Computed values

With LDA, we obtain for Sc3HfSi8 (Pmm2) a bulk modulus of 115 GPa. Calculations on CdHf6N4 (Cmcm) with r2SCAN yield a bulk modulus of 203 GPa. With r2SCAN, we obtain for Fe13Zn3 (Amm2) a bulk modulus of 154 GPa. With r²SCAN+rVV10, we obtain for Ag2BiCuSe4 (I-42m) a bulk modulus of 58 GPa. Calculations on CoB (Pnma) with r2SCAN yield a bulk modulus of 326 GPa. Calculations on Cs8Hg7CrH8F48 (Cm) with r2SCAN yield a bulk modulus of 17 GPa. With r2SCAN, we obtain for CaPd2Au3 (P6/mmm) a bulk modulus of 121 GPa. Calculations on monoclinic disilver carbonate with r²SCAN+rVV10 yield a bulk modulus of 75 GPa. Calculations on Zr3GaC4 (Pm-3m) with r2SCAN yield a bulk modulus of 206 GPa. With r2SCAN, we obtain for Sc3NiGe2 (Pnma) a bulk modulus of 95 GPa. With r²SCAN+rVV10, we obtain for AgCuGeTe3 (P2_1/m) a bulk modulus of 49 GPa. Calculations on Sc5Sb4S (I4/mmm) with r2SCAN yield a bulk modulus of 73 GPa. With r²SCAN+rVV10, we obtain for Mg2HgCdS4 (P-4m2) a bulk modulus of 61 GPa. With r²SCAN+rVV10, we obtain for CsAgZrTe3 (Cmcm) a bulk modulus of 29 GPa. With r²SCAN+rVV10, we obtain for W2N (ditungsten nitride) (I4_1/amd) a bulk modulus of 374 GPa. Calculations on In2S3 (diindium trisulfide) (R-3m) with r²SCAN+rVV10 yield a bulk modulus of 41 GPa. In experiments on In2S3 (I41/amd), the bulk modulus is 63 GPa (powder, high-pressure X-ray diffraction). Calculations on Ti5Ge3 (P6_3/mcm) with r2SCAN yield a bulk modulus of 139 GPa. With r²SCAN+rVV10, we obtain for SrAlGe (P-6m2) a bulk modulus of 53 GPa. With r²SCAN+rVV10, we obtain for BaSm2S4 (Pnma) a bulk modulus of 55 GPa. With r2SCAN, we obtain for Ca3LaPd4 (P4/mmm) a bulk modulus of 61 GPa. Calculations on Li2Ca4Si4O13 (P-1) with r2SCAN yield a bulk modulus of 86 GPa. Calculations on SrNi5As3 (Cmcm) with r2SCAN yield a bulk modulus of 133 GPa. Calculations on ZrIrSn (P-62m) with PBEsol yield a bulk modulus of 176 GPa. With r²SCAN+rVV10, we obtain for YZr2N3 (P-3m1) a bulk modulus of 235 GPa.